formula & symmetry & case & method & remark & result & lab value \\
\hline
TiCrO2 & P-3m1 & - & GGA-PBE & - & energy of formation -1.67 eV/atom & - \\
Ir8Ge3Si & Pmm2 & - & GGA-PBEsol & - & volume 14.1 Å³/atom & - \\
MgHgTe2 & P4/mmm & - & r²SCAN+D3(BJ) & - & density of states within about 0.4 eV of the Fermi level 0.317 states/eV per atom & - \\
CsSrCl3 (cesium strontium chloride) & Cmcm & (100) biaxial strain, ε∥ = +1.5%, ε⊥ = 0 & GGA-PBEsol & - & mean electron mass 0.41 m_e & - \\
NiAs-type niobium monosulfide & - & (0001)-plane biaxial strain: +2% & r²SCAN & - & lattice constant a 3.361 Å; lattice constant c 6.528 Å; density 6.500 g/cm³; mean distance to the nearest neighbour 2.535 Å; shortest distance from Nb to its first shell of neighbours 2.535 Å; longest distance from Nb to its first shell of neighbours 2.535 Å & unstrained NbS (NiAs type, P63/mmc): a = 3.32, c = 6.46 Å (with excess S, X-ray powder diffraction) \\
W2S3Se & - & sheet & r²SCAN+rVV10 & - & electron affinity 3.93 eV & - \\
ZrTaCSi & R3m & - & r²SCAN & - & density of states within about 0.2 eV of the Fermi level 0.645 states/eV per atom; mean Fermi velocity 4.026 10⁵ m/s & - \\
cubic molybdenum monocarbide & - & - & GGA-PBEsol & - & density of states within about 0.2 eV of the Fermi level 0.618 states/eV per atom; mean Fermi velocity 6.020 10⁵ m/s & - \\
NbSSe & P6_3mc & 1 GPa & r²SCAN+rVV10 & - & density of states within about 0.2 eV of the Fermi level 0.911 states/eV per atom & - \\
CsRbBr2 & P-3m1 & - & r²SCAN & without LO-TO splitting & top optical phonon 90 cm-1 & - \\
Si3GeSn2 & Imm2 & +1.5% [010] uniaxial strain & GGA-PBEsol & - & density of states within about 0.2 eV of the Fermi level 0.104 states/eV per atom; energy relative to the unstrained cell 1.618 meV/atom; uniaxial stress, positive in tension 1.298 GPa & - \\
Al6P5As & P-4m2 & - & SevenNet-0 (machine-learned potential) & - & volume 21.2 Å³/atom & - \\
PbS (lead sulfide) & - & 2D sheet & GGA-PBEsol & - & theoretical band gap 1.66 eV & - \\
CoPd & Cmmm & +2% [001] uniaxial strain & GGA-PBE & - & net moment 1.10 μB/atom & unstrained CoPd (alloy, Fm-3m): saturation moment per atom = 1.165 μB (magnetic induction) \\
SnGe3TeSe3 & Pm & +2.4% biaxial strain in the (001) plane & rVV10 & - & volume 28.2 Å³/atom & - \\
HfTaSiGe & Pm & - & r²SCAN & - & density of states within about 0.2 eV of the Fermi level 0.469 states/eV per atom & - \\